Computed values

Formula; Symmetry; Case; Functional; Remark; Result; experiment
monoclinic bismuth bromide; C2/m, No. 12; -; HSE06; -; calculated bandgap energy 3.5 eV; -
rhombohedral Bi2GeTe4; R-3m, No. 166; -; r2SCAN+rVV10; -; K0 32 GPa; -
tetragonal zinc aluminum telluride; I-42m, No. 121; -; r2SCAN+rVV10; -; atomic volume 31 Å³ per atom; -
tetragonal calcium selenogallate; I422, No. 97; -; r2SCAN+rVV10; -; net magnetic moment μ 0.0 Bohr magnetons per atom; -
tetragonal CuLi2KSe2; P4/nmm, No. 129; -; r2SCAN; -; calculated bandgap energy 1.7 eV; -
monoclinic LaCI; C2/m, No. 12; -; HSE06+D3; -; calculated bandgap energy 0.0 eV; band gap 0 eV (a metal, no gap)
trigonal AlSbSiO6; P312, No. 149; -; r2SCAN; -; net magnetic moment μ 0.0 Bohr magnetons per atom; -
monoclinic BVO; P2/c, No. 13; -; PBE; -; enthalpy of formation -1.9 eV atom⁻¹; -
rhombohedral CdBa2O2S; R3m, No. 160; -; HSE06; -; calculated smallest direct gap 3.11 eV; -
triclinic TiNa2Ge2O7; P-1, No. 2; -; r2SCAN; -; atomic volume 12 Å³ per atom; -
scheelite-type sodium bismuth tungstate; I-4, No. 82; -; HSE06; -; "calculated smallest direct gap 4.82 eV; calculated Eg^SOC 3.71 eV; ρ 7.53 g/cm3; energy relative to competing phases 1 meV atom⁻¹"; NaBiW2O8 (alloy, I41/a): band gap 3.5 eV (300 K, optical transmission)
tetragonal Mn2ZnK2O7; P-421m, No. 113; double counting: following, kelvin: 600; PBEsol+DMFT at 600 K, paramagnetic; -; "paramagnetic bandgap Eg calculated with DMFT 1.1 eV; largest long-time local moment (z component, paramagnetic DMFT) 1.8 μB; largest DMFT instantaneous on-site magnetic moment (z component) 2.30 μB"; -
rhombohedral Ni2Sr3O6; R-3c, No. 167; -; HSE06; -; "largest site-resolved magnetic moment 1.70 μB; magnetisation μ0M 0.00 T; min(E_non-FM) − EFM -1 meV per magnetic atom"; -
monoclinic VFe2Br6; P2/m, No. 10; -; r2SCAN+rVV10; -; atomic volume 25 Å³ per atom; -
monoclinic thallium tungstate; C2/m, No. 12; -; PBE; -; enthalpy of formation -1.7 eV atom⁻¹; Tl2WO4 (phase not stated): formation enthalpy -1159 kJ/mol, or -1.716 eV/atom (298 K)
CrSiO3; Pnma; -; a study of an altermagnet's splitting in HSE06 (with r2SCAN+U's k-mesh correction); from a coarse k-mesh; average altermagnetic spin splitting (HSE06) 0.007 eV; -